compound & space group & case & method & remark & result & experiment \\
\hline
Pr2C2Te & C2/c & - & r²SCAN & - & formation energy -0.9 eV/atom & - \\
B2 Cr1 Mn1 & Amm2, no. 38 & - & r²SCAN & - & mass density 6.37 g cm⁻³; decomposition energy (negative if stable) 11 meV atom⁻¹; E_coh 5.21 eV/atom; DOS at the Fermi level 0.30 per eV per atom & - \\
I2 K2 O1 Rb2 & I4/mmm, no. 139 & - & diffusion Monte Carlo on cohesion (with LDA's fixed nodes, against r2SCAN+rVV10) & - & DMC correction to E_coh -0.05 eV/atom & - \\
KNa2Mg2H7 & I4/mmm & - & HSE06 & - & calculated minimum direct band gap 4.87 eV & - \\
Ge6 Os7 Sc4 & Im-3m, no. 229 & (2 1 1) surface & r²SCAN & - & surface energy per unit area 1.8 J m⁻² & - \\
HgCr2S4 & Fd-3m & (100) surface & r²SCAN & may be polar & surface energy per unit area 0.8 J m⁻² & - \\
Cu2 Ni1 O6 Te1 & I2₁2₁2₁, no. 24 & - & r2SCAN+U+rVV10 & - & formation energy -1.1 eV/atom & - \\
Mg2 Si2 Th1 & P-3m1, no. 164 & - & r²SCAN & - & G 53 GPa; modulus of elasticity 127 GPa & - \\
LiMn2F7 & C2/c & - & r2SCAN+DMFT at 600 K, paramagnetic & - & maximum instantaneous local moment along a single axis (DMFT) 3.96 μB; largest dynamically screened local magnetic moment along a single axis in the paramagnetic phase (DMFT) 3.92 μB; Eg (DMFT, paramagnetic) 3.17 eV & - \\
Hf3Cu2Ga4 & Cm & - & r²SCAN & - & V/N 16 Å³/atom & - \\
Ga1 Ni1 Ti1 & P-62m, no. 189 & - & r²SCAN & the magnetic order is undecided & net magnetic moment μ 0.0 Bohr magnetons per atom & - \\
Hf1 O4 Si1 & I4₁/amd, no. 141 & - & r²SCAN & - & orientationally averaged coefficient of linear thermal expansion αL at 300 K from fully quasiharmonic r²SCAN calculations 2.9 10⁻⁶/K; percentage of the positive CTE contribution offset by negative-Grüneisen modes at 300 K (r2SCAN) 14 %; minimum eigenvalue of the thermal expansion tensor at T = 300 K calculated with r2SCAN 2.1 10⁻⁶/K; largest principal value of the r²SCAN thermal expansion tensor at 300 K 4.3 10⁻⁶/K & linear thermal expansion coefficient = 2.77 10⁻⁶/K (polycrystal, 298 K, high-temperature XRD) \\
Ge2 S1 Se1 & P-1, no. 2 & light: sun, lifetime: 1, gap: HSE06, bands: semilocal & AMSET (on r2SCAN's bands) & - & electron mobility (μe) of the cell's absorber 206.8 cm²/(V s); hole mobility μp in the solar cell 29.0 cm²/(V s) & - \\
Co5 Mg1 Ti4 & R-3m, no. 166 & - & GGA-PBEsol & - & net magnetic moment μ 0.3 Bohr magnetons per atom & - \\
As4 Hg1 Mg1 Sn2 & I-4, no. 82 & - & G0W0 with spin-orbit coupling & - & calculated energy gap 0.3 eV & - \\
beta-ZrSi & Cmcm & - & r²SCAN & - & G 99 GPa; modulus of elasticity 243 GPa & - \\